La3CuGe3 (Imm2), -3% biaxial strain in the (001) plane
functional: MACE-MPA-0 (machine-learned potential)
remark: without LO-TO splitting
highest Γ-point phonon frequency: 214 cm^-1

L1₂-ordered AgPt$_3$, biaxial ε$_∥$ = +1.6%, (001) plane
functional: SevenNet-l3i5 (machine-learned potential)
remark: without LO-TO splitting
highest Γ-point phonon frequency: 173 cm^-1

CN (No. 58), biaxial ε$_∥$ = +0.5%, (010) plane
functional: r2SCAN
remark: without LO-TO splitting
highest Γ-point phonon frequency: 1339 cm^-1
experiment: unstrained CN (Pbca): highest zone-centre phonon = 2340 cm⁻¹ (20 K, Raman spectroscopy)

In$_2$LuTe$_2$S$_2$ (No. 8)
functional: PET-OMAD-S (machine-learned potential)
remark: without LO-TO splitting
highest Γ-point phonon frequency: 238 cm^-1

In5PAs4 (I-4m2), +1.2% biaxial strain in the (001) plane
functional: SOGGA11
remark: without LO-TO splitting
highest Γ-point phonon frequency: 289 cm^-1

Rh2O3(II)-type In$_2$O$_3$, -0.75% uniaxial strain parallel to [010]
functional: r²SCAN+D4
remark: without LO-TO splitting
highest Γ-point phonon frequency: 626 cm^-1
experiment: unstrained In2O3 (cubic bixbyite, Ia-3): highest zone-centre phonon = 628 cm⁻¹ (powder, 300 K, Raman scattering)

NaBrCl$_2$ (No. 166)
functional: PET-MAD-S 1.6 (machine-learned potential)
remark: doubtful: it relaxed to a cell whose proportions differ from the given one's by over 8%; without LO-TO splitting
highest Γ-point phonon frequency: 276 cm^-1

Cu$_3$TaTi$_2$ (No. 47)
functional: MACE-MPA-0 (machine-learned potential)
remark: without LO-TO splitting
highest Γ-point phonon frequency: 233 cm^-1